| Compound | Symmetry | Case | measured | Theory | Remark | Result |
|---|---|---|---|---|---|---|
| CaZnGe2O6 | P4/mmm | on the lattice of CaZnTi2O6 | - | PBEsol | - | mean distance to the nearest neighbour 2.057 Å; mean distance from the Ge site to its 6 nearest neighbours 1.911 Å |
| alpha-HgS | - | - | volume 23.55 Å³/atom (diffraction) | PBE+D3(BJ) | - | volume 23.9 Å³/atom |
| SnHfSi2O8 | C2, monoclinic | - | - | PBE | - | mean electron effective mass 0.93 m_e |
| Sn3GeO8 | I-42m, tetragonal | biaxial ε_∥ = -2.4%, (001) plane | - | rigid-ion Morse (force field) | - | energy relative to the unstrained cell 22.12 meV/atom; mean in-plane stress, positive in tension -13.48 GPa |
| AlGaSe3 | R32, rhombohedral | - | - | LDA | - | bulk modulus 80 GPa |
| MgHgSeTe | R3m | -1.5% uniaxial strain along [1-100] | - | r2SCAN | - | volume 30.8 Å³/atom |
| NbMo2ReS8 | - | isolated sheet, +3% equibiaxial in-plane strain | - | RPBE | - | ionization energy 5.40 eV |
| Si5C2Ge3 | I-4m2 | +3% biaxial strain in the (001) plane, other dimensions held | - | GFN1-xTB (tight binding) | - | density of states within about 0.2 eV of the Fermi level 0.048 states/eV per atom; energy relative to the unstrained cell 23.63 meV/atom; mean in-plane stress, positive in tension 6.838 GPa |
| LiCuS | F-43m, cubic | under 12 GPa pressure | LiCuS (phase not stated): optical gap 2.5 eV (forbidden direct transition assumed, sputtered film, optical transmission and reflection) | HSE06 | - | calculated band gap 2.82 eV |
| Cu2GaScSe4 | I-4, tetragonal | - | - | PET-OMat-S (machine-learned potential) | - | elastic constant C44 21.26 GPa; Poisson's ratio (Hill average) 0.373; longitudinal speed of sound in a polycrystal 4.080 km/s; transverse speed of sound in a polycrystal 1.837 km/s; elastic Debye temperature 214.9 K |
| CsCl-type AuCd | - | +1% biaxial strain in (110), no Poisson relaxation | - | PET-OMAD-S (machine-learned potential) | - | energy relative to the unstrained cell 2.640 meV/atom; mean in-plane stress, positive in tension 2.249 GPa |
| Ba2MnVO6 | Pmm2, orthorhombic | - | - | PBEsol | - | longest distance from Mn to its first shell of neighbours 2.020 Å |
| Pt2Co21B6 | Fm-3m | - | - | MACE-MPA-0 (machine-learned potential) | without LO-TO splitting | highest zone-center phonon frequency 557 cm-1 |
| HfZr3O8 | Pmmm, orthorhombic | - | - | PBEsol | - | hole mass (harmonic mean over directions) 1.947 m_e |
| BaSrTi2O6 | Pmm2 | +1.6% uniaxial strain along [001] | BaSrTi2O6 (alloy, Pm-3m): smallest direct gap 3.96 eV (film, optical transmittance) | PBEsol | - | calculated smallest direct gap 2.312 eV |
| Cs6NiCdO2 | P-6m2, hexagonal | biaxial ε_∥ = -1.5%, (10-10) plane | - | PBEsol | doubtful: the cells may be in different spin or electronic states, so their differences needn't come from the stated change | largest spin moment on one atom 1.008 μB |
| YAl3N4 | Pm-3m, cubic | - | - | PBEsol | - | density 4.552 g/cm³; mean distance to the nearest neighbour 2.176 Å; lattice constant a 4.351 Å; mean distance from the Al site to its 6 nearest neighbours 2.176 Å |
| Nb2RuIrO8 | Cmmm | - | - | LAK | - | density of states within about 0.4 eV of the Fermi level 0.277 states/eV per atom; spin polarisation near the Fermi level -36.54 %; largest spin moment on one atom 0.922 μB |
| Cd2CrGe2 | Imm2, orthorhombic | - | - | PBEsol | - | net magnetic moment 0.72 μB/atom |
| NaMnH3 | Pm-3m | +0.75% biaxial strain in the (111) plane | - | MS2 | not the ground state; doubtful: it includes the strain energy of another functional's geometry | energy relative to the unstrained cell -0.530 meV/atom |
| SnGeSe2 | - | isolated sheet, +1% equibiaxial in-plane strain | - | revTPSS | - | mean electron effective mass 0.20 m_e |
| Si3Ge2Sn | P3m1, trigonal | biaxial ε_∥ = +0.5%, (0001) plane | - | r2SCAN | - | lowest optical phonon at the zone centre (negative if imaginary) 59.77 cm⁻¹ |
| Sn5ZnO6 | Pmm2, orthorhombic | uniaxial ε_[010] = +2%, ε_⊥ = 0 | - | GLLB-SC | - | hole mass (harmonic mean over directions) 0.905 m_e |
| alpha-CsPbI3 | Pm-3m, cubic | under 3 GPa pressure | CsPbI3 (cubic perovskite, Pm-3m) at ambient pressure: a = 6.289 Å | PBE | - | lattice constant a 6.102 Å; density 5.268 g/cm³; mean distance to the nearest neighbour 3.304 Å; shortest distance from I to its first shell of neighbours 3.051 Å; longest distance from I to its first shell of neighbours 3.051 Å; change in volume -13.27 % |